rhombohedral Y2ScTiO6 (space group R-3, rhombohedral); SevenNet-l3i5+D3(BJ) (machine-learned potential); V/N: 12.2 Å^3/atom
monoclinic In5BAs6 (space group Pm, monoclinic); PET-OMAD-S (machine-learned potential); V/N: 25.4 Å^3/atom
Hg2Zn5Te7 (space group I-4m2); r²SCAN; lowest zone-center optical phonon frequency (negative if imaginary): 13.84 cm-1
triclinic C22H12Se4 (space group P-1, triclinic); PET-OMat-S+D3(BJ) (machine-learned potential); lowest zone-center optical phonon frequency (negative if imaginary): 20.44 cm-1
orthorhombic In3AlAs2Sb2 (space group Pmm2, orthorhombic); N12; lowest zone-center optical phonon frequency (negative if imaginary): 36.27 cm-1
Sc3Al2N5 (space group I-4m2); PET-MAD-S 1.6 (machine-learned potential); V/N: 12.7 Å^3/atom
alpha-gallia (space group R-3c, rhombohedral), +2.4% biaxial strain in the (10-10) plane; HSE; theoretical Eg: 4.19 eV; vs measured: unstrained Ga2O3 (α, corundum, R-3c): band gap 5.1 eV
tetragonal NbAg4 (space group I4/m, tetragonal); r²SCAN-L; V/N: 17.6 Å^3/atom
orthorhombic PbH3Br (space group Cmc2_1, orthorhombic), at 5 GPa; rVV10; theoretical minimum direct energy gap: 2.432 eV
Ba2YFe3O8 (space group P4/mmm); GGA-PBEsol; total magnetic moment per atom: 0.78 μ_B/atom
Cd3Mg3Se2Te4 (space group Cm); GGA-PBEsol; V/N: 31.4 Å^3/atom
MgCd6Se5Te2 (space group R3m); PET-OMat-S (machine-learned potential); second-order elastic constant C44: 13.02 GPa; Poisson's ratio νH in the Hill approximation: 0.338; vL (polycrystal): 3.441 km/s; transverse elastic wave velocity in the polycrystal: 1.701 km/s; Debye temperature ΘD from the average sound velocity: 180.3 K
tetragonal Au4Ag4Cd (space group I4/mmm, tetragonal); MACE-MPA-0 (machine-learned potential); second-order elastic constant C44: 36.60 GPa; Poisson's ratio νH in the Hill approximation: 0.383; vL (polycrystal): 3.098 km/s; transverse elastic wave velocity in the polycrystal: 1.348 km/s; Debye temperature ΘD from the average sound velocity: 172.1 K
monoclinic HfTaV2C4 (space group C2/m, monoclinic), +1.5% uniaxial strain along [100]; r²SCAN; E(ε) − E(0): 3.471 meV atom⁻¹; uniaxial normal stress (compression negative): 7.351 GPa
WSSe (space group P-6m2), P-6m2 order with 7% unlike pairs; r²SCAN+D3(BJ); V/N: 19.2 Å^3/atom
trigonal AgCuCl6 (space group P312, trigonal); PET-MAD-S 1.6 (machine-learned potential); K0: 38 GPa
orthorhombic Fe2CoPt2Ni3 (space group Pmmm, orthorhombic); GGA-PBEsol; total magnetic moment per atom: 1.29 μ_B/atom
Ba2Sb3AsP2 (space group P1); PET-OMat-S (machine-learned potential); V/N: 31.8 Å^3/atom
Al7P2BiSb4 (space group R3m); r²SCAN (remark: doubtful: the gap is so narrow that the bands may be inverted); me*: 0.14 m₀
RhCuAl4 (space group C2/m); LDA; formation energy from the elements: -0.43 eV/atom
monoclinic FeMn3Pd3 (space group Cm, monoclinic); GGA-PBEsol (remark: not the ground state); total magnetic moment per atom: 2.14 μ_B/atom
rutile titania; MACE-MPA-0 (machine-learned potential); maximum phonon frequency at Γ (simulation cell): 774.4 cm-1
hexagonal RuN3O3Br (space group P6_3mc, hexagonal); EV93 (remark: doubtful); ε∞ (isotropic average): 3.156; n_avg (long-wavelength limit, mean over directions): 1.776
delafossite AgScO2; HSE; V/N: 13.8 Å^3/atom
monoclinic Fe5CoNi (space group Cm, monoclinic); GAM; V/N: 12.0 Å^3/atom
monoclinic Ni2GeSi (space group P2_1/m, monoclinic), +1% biaxial strain in the (001) plane; GGA-PBEsol; V/N: 12.6 Å^3/atom
orthorhombic Hf3Ga3Al2 (space group Pmmm, orthorhombic); PET-OMAD-S (machine-learned potential); isotropic shear modulus μ (Hill approximation): 61.30 GPa; E_VRH: 153.8 GPa; Poisson's ratio νH in the Hill approximation: 0.255; vL (polycrystal): 4.422 km/s; transverse elastic wave velocity in the polycrystal: 2.537 km/s; Debye temperature ΘD from the average sound velocity: 323.7 K
trigonal Cs2LiCoF6 (space group P-3m1, trigonal); LDA+U; V/N: 15.1 Å^3/atom
SrAu3Sn (space group P4/nmm); r²SCAN; V/N: 24.3 Å^3/atom
tetragonal Pb4SnS3Se2 (space group I4/mmm, tetragonal), +2% uniaxial strain along [110]; N12; V/N: 27.4 Å^3/atom
orthorhombic In2O3 (indium sesquioxide) (space group Cmc2_1, orthorhombic); r²SCAN; V/N: 19.4 Å^3/atom; vs measured: In2O3 (R-3c): volume 12.61 Å³/atom (diffraction)
trigonal LaErCu2Si2 (space group P-3m1, trigonal); SevenNet-0 (machine-learned potential); second-order elastic constant C44: 33.62 GPa; Poisson's ratio νH in the Hill approximation: 0.343; vL (polycrystal): 4.355 km/s; transverse elastic wave velocity in the polycrystal: 2.128 km/s; Debye temperature ΘD from the average sound velocity: 263.6 K